Calculations on tetragonal Bi2LaO4Br (P4/mmm) (uniaxial [100] strain of +0.8%) with r2SCAN+D3(BJ)-ATM yield a mean atomic volume of 18 Å^3/atom.
Calculations on orthorhombic Cd3BeSe2Te2 (Fmm2) with r2SCAN+D3(BJ)-ATM yield a m_h* (harmonic average over directions) of 0.293 m_e, a maximum zone-centre vibrational frequency of the computational cell of 430.9 1/cm and a Be2SeTe–Cd2SeTe mixing energy (P-4m2 endmembers as reference) of 16.21 meV/atom.
Calculations on orthorhombic PtK2S2 (Cmc21) (pressure: 4 GPa) with DFT-PBEsol yield a mean atomic volume of 22 Å^3/atom. When PtK2S2 (Immm) at ambient pressure is measured, the volume is 23.82 Å³/atom (diffraction).
Calculations on 3R-MoS2 (R3m) with r2SCAN+D3(BJ) yield a mean atomic volume of 18 Å^3/atom. Experiment gives MoS2 (R3m) a volume of 17.68 Å³/atom (diffraction).
With r2SCAN+D3(BJ), we obtain for spinel Al2CdO4 a formation energy per atom of -2.7 eV atom⁻¹. Experiment gives Al2CdO4 (Fd-3m) a formation enthalpy of -1917 kJ/mol (298 K, Kubaschewski's thermochemical tables).
Calculations on tetragonal CaRbCsCl2Br2 (I4mm) with DFT-PBEsol yield a compression modulus of 18 GPa.
With DFT-HSE06, we obtain for tetragonal Al4Co6NbTa (I4/mmm) a formation energy per atom of -0.2 eV atom⁻¹.
Calculations on Cs3Au2I (P4/mmm) with DSH yield a calculated band gap of 2.4 eV.
Calculations on tetragonal AuSc2Mg (P4/mmm) with HSE03+SOC yield a mean atomic volume of 21 Å^3/atom.
Calculations on orthorhombic SnZr2GeO8 (Cmmm) with DFT-PBEsol yield a compression modulus of 207 GPa.
With DFT-HSE06, we obtain for rhombohedral Ga7P4As3 (R3m) (remark: doubtful: it includes the strain energy of another functional's geometry) a formation energy per atom of -0.5 eV atom⁻¹.
Calculations on monoclinic NiCaBa (P21/m) (uniaxial [100] strain of -2%) with DFT-PBEsol yield a lowest zone-centre optic mode frequency (negative when imaginary) of 51.37 1/cm.
With DFT-HSE06, we obtain for AlZr2C MAX phase (P63/mmc) a lowest zone-centre optic mode frequency (negative when imaginary) of 70.11 1/cm.
Calculations on A15 AuTa3 (+1% (001) biaxial strain) with HSE12 (remark: without LO-TO splitting) yield a highest-frequency Γ mode without LO–TO splitting of 260 1/cm.
With DFT-PBEsol, we obtain for TaNb3Ni2 (Fmm2) a compression modulus of 215 GPa.
Calculations on hexagonal CSi3 (P-6m2) (+2.25% (0001) biaxial strain) with MEAM (force field) (remark: without LO-TO splitting) yield a highest-frequency Γ mode without LO–TO splitting of 829 1/cm.